Calculated properties

Q: What does SevenNet-0+D3(BJ) (machine-learned potential) give for Al3AuO6 (space group P-1) (at 2 GPa)?
A: The volume is 10.1 Å³ per atom.

Q: What does r²SCAN give for Mg2HfZrN4 (space group P2/m) (+1% biaxial strain in the (001) plane) (remark: doubtful)?
A: The conduction-band effective mass is 0.38 m_0.

Q: What does r²SCAN give for In2BSbAs2 (space group Imm2) (+1% uniaxial strain along [100], other dimensions held)?
A: The electronic DOS in a window of about ±0.2 eV centered on the Fermi energy is 0.106 states/eV per atom, the energy relative to the unstrained structure is 0.652 meV per atom and the uniaxial tensile stress (negative in compression) is 0.963 GPa.

Q: What does MS0 give for CaCuPH (space group P6₃mc)?
A: The electronic DOS in a window of about ±0.2 eV centered on the Fermi energy is 0.382 states/eV per atom.

Task: estimate the PET-OMat-S (machine-learned potential) result for Ga₃AlPAs₃ (space group Pmm2) (+1.5% uniaxial strain parallel to [100]).
Answer: energy relative to the unstrained structure 1.666 meV per atom and uniaxial tensile stress (negative in compression) 1.533 GPa

Q: What does DD-RSH-CAM give for C₇H₈P₄Te (space group P2₁)?
A: The calculated lowest direct bandgap is 1.372 eV.

Task: estimate the optB88-vdW result for MgHgS2 (space group C2/c) (remark: doubtful: it includes the strain energy of another functional's geometry).
Answer: E_f -0.90 eV/atom

Q: What does BEEF-vdW give for Mg₃VNi₄ (space group R-3m) (-2.4% uniaxial strain parallel to [11-20])?
A: The electronic DOS in a window of about ±0.2 eV centered on the Fermi energy is 0.818 states/eV per atom.

Task: estimate the HSE result for Sr₂Bi₂O₂S₃ (space group C2/m).
Answer: calculated lowest direct bandgap 2.191 eV

Q: What does r²SCAN give for RaMgSbH (space group P3m1) (cell parameters taken from RaMgAsH)?
A: The c13 is 38.81 GPa, the c33 is 64.95 GPa, the c44 is 37.93 GPa, the isotropic Poisson ratio (VRH) is 0.280, the longitudinal acoustic velocity (polycrystalline average) is 3.961 km/s and the transverse sound velocity v_t of the polycrystalline aggregate is 2.189 km/s.

Q: What does r²SCAN give for Mn₂Au₅ (space group C2/m) (ferromagnetic order)?
A: The a-axis length is 9.244 Å, the b-axis length is 3.923 Å, the lattice constant c is 6.562 Å, the calculated density is 15.40 g/cm^3, the mean nearest-neighbour distance is 2.813 Å and the conventional unit cell angle β is 97.23 °.

Q: What does DFT-LDA give for Ag₃CuIn₂ (space group Amm2) (remark: doubtful: it includes the strain energy of another functional's geometry)?
A: The E_f is -0.02 eV/atom.

Q: What does HSE give for InB₃AsSb₃ (space group Amm2)?
A: The calculated energy band gap is 0.56 eV.

Task: estimate the PET-MAD-S 1.6 (machine-learned potential) result for CaIn2Bi (space group P4/mmm).
Answer: G_H 15.06 GPa, Young's modulus (Voigt–Reuss–Hill average) 39.89 GPa, c11 64.53 GPa, c12 31.33 GPa, c13 24.97 GPa and c33 53.10 GPa

Q: What does MACE-MPA-0 (machine-learned potential) give for Ca2CdAsBi (space group Cmc21)?
A: The E_f is -0.80 eV/atom.

Task: estimate the GGA-PBEsol result for KO₂I (space group C2/c).
Answer: volume 21.1 Å³ per atom

Task: estimate the rev-vdW-DF2 result for InSbSe₃ (space group Cmc2₁).
Answer: E_f -0.37 eV/atom

Q: What does PET-OMAD-S+D3(BJ) (machine-learned potential) give for C₆H₈N₂O₃ (space group C2/c) (at a pressure of 1.5 GPa)?
A: The volume is 7.8 Å³ per atom.
When C6H8N2O3 (C2/c) at ambient pressure is measured, the volume is 9.15 Å³/atom (120 K, diffraction).

Q: What does GGA-PBEsol give for TlPbBr3 (space group Pnma)?
A: The E_f is -0.99 eV/atom.

Task: estimate the SCAN+rVV10 result for Na3ClBr2 (space group P-3m1).
Answer: volume 23.9 Å³ per atom

Q: What does TPSS give for Ca₂FeCuO₄ (space group Cmmm)?
A: The net magnetic moment μ is 0.41 μ_B/atom.

Task: estimate the RS-DDH result for Cs₂Rb₂HgSb₂ (space group R-3m) (biaxially strained by -2% in the (0001) plane).
Answer: calculated lowest direct bandgap 1.784 eV

Q: What does GGA-PBEsol give for SiSe₂ (silicon diselenide) (space group P2₁/c)?
A: The calculated energy band gap is 1.94 eV.
When SiSe2 (phase not stated) is measured, the band gap is 2.4 eV.

Q: What does GGA-PBEsol give for RbKHgTe (space group F-43m)?
A: The softest optical mode frequency at q = 0 (negative if unstable) is 36.41 1/cm, the relative permittivity ε_r (electronic contribution, averaged over directions) is 6.803, the static refractive index n(0) averaged over directions is 2.608 and the linear birefringence (e-ray index minus o-ray index) is 0.000.